Calculated properties

When Cs2CuCl3Br in I4mm is calculated with r2SCAN, the formation energy per atom is -1.57 eV per atom.
When KInI3 in R-3 is calculated with LDA, the C33 is 17.32 GPa, the C44 is 5.23 GPa, the VRH Poisson's ratio is 0.399, the isotropic aggregate VP is 2.304 km s⁻¹, the isotropic aggregate VS is 0.943 km s⁻¹ and the ΘD (elastic) is 92.68 K.
When bcc Ta is calculated with AM05, the electronic density of states near the Fermi level (within about 0.2 eV) is 1.363 states/eV per atom and the Fermi velocity averaged over the Fermi surface is 5.878 10⁵ m/s.
When Cs₂O₅Sn₂ in C2/m is calculated with LDA (remark: doubtful), the orientationally averaged effective hole mass (harmonic average) is 5.186 mₑ.
We ran PBEsol on Cd₂PbSnTe₄ in Pmmm and found that its V/N is 29.6 Å3/atom.
We ran EAM (force field) on CoFeNi₂Pd₄ in P4mm and found that its G_VRH is 53.72 GPa, its polycrystalline Young's modulus (Hill) is 145.7 GPa, its C11 is 253.3 GPa, its C12 is 103.6 GPa, its C13 is 152.3 GPa and its C33 is 197.5 GPa.
We ran MACE-MPA-0 (machine-learned potential) on CFe₄Ga₄ in I4/mmm and found that its formation energy per atom is 0.23 eV per atom.
When Mo₄TaW₅ in P4/mmm (+3% (001) biaxial strain, out-of-plane dimension fixed) is calculated with r2SCAN, the nearest-neighbor distance averaged over all atoms is 2.798 Å, the minimum first-shell coordination distance d_min of W is 2.787 Å and the longest W bond length in the first coordination shell is 2.844 Å.
We ran PBEsol on Li3NbS2Se2 in Cmm2 and found that its V/N is 28.7 Å3/atom.
When BaSrLi2P2 in P-3m1 is calculated with MACE-MPA-0 (machine-learned potential), the lowest zone-center optical phonon frequency (negative if imaginary) is 72.10 cm^-1.
We ran PBEsol on AgF₆Pt in R3̄ (P = 4 GPa) and found that its electronic density of states near the Fermi level (within about 0.2 eV) is 0.913 states/eV per atom.
We ran r2SCAN on Ga3Al2N4P in R3m (+1.2% uniaxial strain along [0001]) and found that its electronic density of states near the Fermi level (within about 0.2 eV) is 0.062 states/eV per atom, its energy difference ΔE with respect to the unstrained lattice is 1.691 meV atom⁻¹ and its uniaxial stress (tension positive) is 3.847 GPa.
We ran r2SCAN+D3(BJ) on CO2 in P42/mnm and found that its calculated smallest direct gap is 7.690 eV.
We ran LDA on InNTi₃ in Pm3̄m (uniaxial strain ∥ [001]: -0.8%) and found that its V/N is 14.0 Å3/atom.
We ran rVV10 on Fe2I5Br in Cm (remark: doubtful: the run may have ended in a false, metastable or unconverged electronic or spin state) and found that its max. atomic spin moment ms is 1.048 Bohr magnetons.
We ran r2SCAN-L on CaCrRh₂ in P4/mmm and found that its electronic density of states near the Fermi level (within about 0.2 eV) is 0.766 states/eV per atom, its Fermi velocity averaged over the Fermi surface is 3.245 10⁵ m/s, its DOS spin polarization near EF is 30.23 % and its max. atomic spin moment ms is 2.359 Bohr magnetons.
We ran HSE06+D3 on C2H6Se6 in P21/c (-1.5% uniaxial strain along [010]) and found that its calculated smallest direct gap is 1.404 eV, its energy difference ΔE with respect to the unstrained lattice is 0.119 meV atom⁻¹ and its uniaxial stress (tension positive) is -0.048 GPa.
We ran PBEsol on F₅K₂Mn in P4/mmm (remark: not the ground state) and found that its max. atomic spin moment ms is 3.644 Bohr magnetons.
We ran rVV10 on CoGeMn₂ in P4/mmm (-3% (001) biaxial strain) and found that its electronic density of states near the Fermi level (within about 0.2 eV) is 0.906 states/eV per atom, its Fermi velocity averaged over the Fermi surface is 2.173 10⁵ m/s, its DOS spin polarization near EF is -22.19 %, its max. atomic spin moment ms is 2.120 Bohr magnetons, its MAE (positive for easy axis) is 0.058 meV atom⁻¹ and its magnetocrystalline anisotropy energy per unit volume (positive values favor an easy axis) is 0.788 MJ/m³.
Experiment gives unstrained As (amorphous) a band gap of 1.18 eV (300 K). When gray As (uniaxial strain ∥ [11̄00]: -2%) is calculated with LDA, the calculated Eg is 0.00 eV.
When unstrained MnPd (Pm-3m) is measured, the volume is 15.63 Å³/atom (diffraction). We ran MS1 on B2 MnPd in Pm-3m (-2% biaxial strain in the (111) plane) (remark: not the ground state) and found that its V/N is 14.4 Å3/atom.
When O₆PdY₂Zn in R3̄ is calculated with DD-RSH-CAM, the calculated Eg is 4.33 eV.
Experimentally, unstrained InGaZnO4 (amorphous) has an electron mass of 0.34 m_e. We ran mBJ on InGaZnO4 in R3m (+3% shear strain between [11-20] and [1-100]) and found that its conduction-band effective mass is 0.33 mₑ.
When CaFeGeO₆Sr in F4̄3m is calculated with PBEsol, the net magnetic moment μ is 0.36 μB per atom.